DFT results

compound, space group, system, theory, result, experimental value
tetragonal Rb2CaMgSb2, "P-4m2, #115", -, DFT-PBEsol, GH 11.97 GPa; Hill-averaged Young's modulus 30.22 GPa; elastic tensor component C11 43.80 GPa; elastic tensor component C12 9.36 GPa; elastic tensor component C13 13.27 GPa; elastic tensor component C33 32.02 GPa, -
tetragonal Nb4FeCu, "P4/mbm, #127", 2 + 2 superlattice, SevenNet-l3i5 (machine-learned potential), GH 36.81 GPa; Hill-averaged Young's modulus 103.7 GPa; isotropic Poisson ratio (VRH) 0.408; longitudinal sound speed in the polycrystalline material 5.309 km s⁻¹; transverse sound velocity vt of the polycrystalline aggregate 2.091 km s⁻¹; θD^el 279.2 K, -
trigonal CrMoP2, "P-3m1, #164", 1 + 1 superlattice, MACE-MPA-0 (machine-learned potential), GH 131.2 GPa; Hill-averaged Young's modulus 322.7 GPa; highest Gamma-point phonon wavenumber of the calculated cell 394.9 1/cm; isotropic Poisson ratio (VRH) 0.230; longitudinal sound speed in the polycrystalline material 7.624 km s⁻¹; transverse sound velocity vt of the polycrystalline aggregate 4.516 km s⁻¹, -
tetragonal Co4Al3Si, "P4/mmm, #123", -, MACE-MPA-0 (machine-learned potential), GH 108.1 GPa; Hill-averaged Young's modulus 275.1 GPa; elastic tensor component C11 307.4 GPa; elastic tensor component C12 154.4 GPa; elastic tensor component C13 150.8 GPa; elastic tensor component C33 291.4 GPa, -
orthorhombic Mg2SiGeO6, "Amm2, #38", 2 + 2 superlattice, MACE-MPA-0 (machine-learned potential), GH 79.27 GPa; Hill-averaged Young's modulus 207.9 GPa; isotropic Poisson ratio (VRH) 0.312; longitudinal sound speed in the polycrystalline material 7.971 km s⁻¹; transverse sound velocity vt of the polycrystalline aggregate 4.169 km s⁻¹; θD^el 669.2 K, -
Si2SnGe, P-4m2, 1 + 1 superlattice, DFT-PBEsol, GH 45.49 GPa; Hill-averaged Young's modulus 112.0 GPa; isotropic Poisson ratio (VRH) 0.231; Vickers hardness HV from an empirical formula 6.869 GPa; longitudinal sound speed in the polycrystalline material 5.514 km s⁻¹; transverse sound velocity vt of the polycrystalline aggregate 3.260 km s⁻¹, -
KBaSb, P63/mmc, -, DFT-PBEsol, GH 14.36 GPa; Hill-averaged Young's modulus 36.14 GPa; elastic tensor component C11 45.55 GPa; elastic tensor component C12 25.12 GPa; elastic tensor component C13 9.18 GPa; elastic tensor component C33 47.82 GPa, -
monoclinic Nb2ZrTiSi4, "Pm, #6", -, SevenNet-0 (machine-learned potential), GH 57.16 GPa; Hill-averaged Young's modulus 151.8 GPa; highest Gamma-point phonon wavenumber of the calculated cell 371.7 1/cm; isotropic Poisson ratio (VRH) 0.328; longitudinal sound speed in the polycrystalline material 6.262 km s⁻¹; transverse sound velocity vt of the polycrystalline aggregate 3.170 km s⁻¹, -
tetragonal Ti2Co4IrPt, "P4/mmm, #123", 1 + 1 superlattice, PET-OMat-S (machine-learned potential), GH 121.7 GPa; Hill-averaged Young's modulus 304.2 GPa; elastic tensor component C11 318.8 GPa; elastic tensor component C12 170.4 GPa; elastic tensor component C13 137.7 GPa; elastic tensor component C33 297.2 GPa, -
rock-salt lead selenide, "Fm-3m, #225", -, r2SCAN+rVV10, GH 30.54 GPa; Hill-averaged Young's modulus 77.17 GPa; elastic tensor component C11 138.4 GPa; elastic tensor component C12 12.34 GPa; elastic tensor component C44 17.92 GPa; isotropic Poisson ratio (VRH) 0.263, "shear modulus = 25.4 GPa, Young's modulus = 65.2 GPa (300 K, ultrasonic pulse-echo), C11 = 124 GPa (300 K), C12 = 19.3 GPa (300 K), C44 = 15.9 GPa (300 K), Poisson's ratio = 0.27 (polycrystal, PECS sintered)"
trigonal Mo3MnInSnC2, "P3m1, #156", 1 + 1 superlattice, PET-OMat-S (machine-learned potential), GH 61.91 GPa; Hill-averaged Young's modulus 160.0 GPa; elastic tensor component C11 216.7 GPa; elastic tensor component C12 87.31 GPa; elastic tensor component C13 83.52 GPa; elastic tensor component C33 212.1 GPa, -
hexagonal ordered Mo0.5W0.5N2, "P-6m2, #187", 1 + 1 superlattice, PET-OMAD-S (machine-learned potential), GH 197.3 GPa; Hill-averaged Young's modulus 496.3 GPa; elastic tensor component C11 517.7 GPa; elastic tensor component C12 192.4 GPa; elastic tensor component C13 218.1 GPa; elastic tensor component C33 868.2 GPa, -
Ti6HfAl, P-6m2, 1 + 1 superlattice, PET-OMAD-S (machine-learned potential), GH 43.51 GPa; Hill-averaged Young's modulus 114.9 GPa; highest Gamma-point phonon wavenumber of the calculated cell 277.2 1/cm; isotropic Poisson ratio (VRH) 0.320; longitudinal sound speed in the polycrystalline material 5.243 km s⁻¹; transverse sound velocity vt of the polycrystalline aggregate 2.697 km s⁻¹, -
MnRhCoAl, F-43m, -, SevenNet-l3i5 (machine-learned potential), GH 44.68 GPa; Hill-averaged Young's modulus 123.2 GPa; elastic tensor component C11 189.5 GPa; elastic tensor component C12 159.1 GPa; elastic tensor component C44 88.41 GPa; highest Gamma-point phonon wavenumber of the calculated cell 296.3 1/cm, -
monoclinic ZnSiSbAs, "C2, #5", 3 + 3 superlattice, PET-OMat-S (machine-learned potential), GH 32.78 GPa; Hill-averaged Young's modulus 82.14 GPa; isotropic Poisson ratio (VRH) 0.253; longitudinal sound speed in the polycrystalline material 4.550 km s⁻¹; transverse sound velocity vt of the polycrystalline aggregate 2.616 km s⁻¹; θD^el 295.2 K, -
monoclinic Fe3Co3Ni2, "P2/c, #13", 2 + 2 superlattice, EAM (force field), GH 51.06 GPa; Hill-averaged Young's modulus 137.8 GPa; isotropic Poisson ratio (VRH) 0.350; longitudinal sound speed in the polycrystalline material 5.087 km s⁻¹; transverse sound velocity vt of the polycrystalline aggregate 2.445 km s⁻¹; θD^el 365.6 K, -